Benchmark for M-YTaO4 (C2/c)

Band gap. Calculations give 6.36 eV with GW (G0W0@r2SCAN), 4.21 eV with TPSS, 5.74 eV with DFT-HSE06, 4.12 eV with vdW-DF, 6.46 eV with PBE0, 4.03 eV with DFT-PBEsol, 4.57 eV with MS0, 6.34 eV with GW (G0W0@HSE06), 4.46 eV with MS1, 4.94 eV with MVS, 4.65 eV with DFT-r2SCAN, 5.32 eV with mBJ, 4.05 eV with DFT-PBE and 3.98 eV with DFT (LDA). Measurements give 5.0 eV (transmittance).

Formation energy. Calculations give -3.543 eV/atom with vdW-DF, -3.391 eV/atom with DFT-HSE06, -3.579 eV/atom with r2SCANh, -3.368 eV/atom with DFT-PBEsol, -3.481 eV/atom with MACE-MPA-0+D3(BJ) (machine-learned potential), -3.428 eV/atom with MACE-MPA-0 (machine-learned potential), -3.466 eV/atom with MS0, -3.561 eV/atom with DFT-r2SCAN, -3.532 eV/atom with vdW-DF-cx, -3.347 eV/atom with SevenNet-0+D3(BJ) (machine-learned potential), -3.252 eV/atom with SevenNet-l3i5 (machine-learned potential), -3.593 eV/atom with r2SCAN+D3(BJ)-ATM, -3.845 eV/atom with DFT (LDA) and -3.257 eV/atom with DFT-PBE. Experiment gives -2067 kJ/mol, or -3.571 eV/atom (formation enthalpy, powder, 298 K, oxide melt solution calorimetry).

Highest zone-center phonon (calculated without LO-TO splitting). Calculations give 794.1 cm⁻¹ with PET-OMat-S (machine-learned potential), 831.8 cm⁻¹ with PBE0, 802.6 cm⁻¹ with PET-OMAD-S (machine-learned potential), 830.9 cm⁻¹ with DFT-HSE06, 820.4 cm⁻¹ with DFT-r2SCAN, 824 cm⁻¹ with r2SCAN+rVV10, 804.9 cm⁻¹ with DFT-PBEsol and 781.3 cm⁻¹ with MACE-MPA-0 (machine-learned potential). In the lab it is 825 cm⁻¹ (powder, Raman at room temperature).

Thermal expansion at 300 K. Calculations give 7.246 10⁻⁶/K with PET-OMAD-S (machine-learned potential), 7.9 10⁻⁶/K with DFT-r2SCAN and 7.007 10⁻⁶/K with DFT-PBEsol. Experiment gives 10 10⁻⁶/K (polycrystal, 298 to 1673 K, push-rod dilatometry).

Mean speed of sound. Calculations give 3.57 km/s with DFT-r2SCAN. In the lab it is 2.948 km/s (polycrystal, ultrasonic pulse echo).